First-principles data

Within HSE06 with spin-orbit coupling, SrHfO3 (Pnma) (on the r2SCAN structure) is found to have a calculated smallest direct band-gap energy Eg,dir of 5.75 eV. In the lab, SrHfO3 (Pnma) shows a band gap of 6.1 eV (film, spectroscopic ellipsometry).

monoclinic Ba(IO₃)₂·H₂O (No. 15) was studied in HSE06, where its calculated smallest direct band-gap energy Eg,dir equals 5.39 eV.

Pb3BiV3O12 (Cc) (on the r2SCAN structure) was studied in CAM-B3LYP, where its calculated smallest direct band-gap energy Eg,dir equals 6.78 eV.

Within PBE0, CuP2 (P21/c) is found to have a calculated smallest direct band-gap energy Eg,dir of 2.26 eV.

trigonal Br₉Rb₃Sb₂ (No. 164) (on the r2SCAN+rVV10 structure) was studied in B3LYP, where its calculated smallest direct band-gap energy Eg,dir equals 2.80 eV. In experiments on it, the optical gap is 2.48 eV (at an unstated temperature).

Within r2SCAN0, tetragonal MoO₅V (No. 85) (on the r2SCAN+U+rVV10 structure) is found to have a calculated smallest direct band-gap energy Eg,dir of 4.48 eV. Experiment gives it an optical gap of 0.9 eV (direct allowed plot, lower of two edges, photoacoustic spectroscopy).

orthorhombic S₄Tm₂Zn (No. 62) was studied in optB88-vdW (remark: 4f levels left out), where its calculated smallest direct band-gap energy Eg,dir equals 2.33 eV. Measurements on it find a band gap of 3.6 eV (olivine type).

Within DD-r2SCANH, CsDyZnTe3 (Cmcm) (on the r2SCAN+rVV10 structure) (remark: 4f levels left out) is found to have a calculated smallest direct band-gap energy Eg,dir of 2.54 eV. In the lab, it shows a band gap of 2.12 eV (orthorhombic, approximate).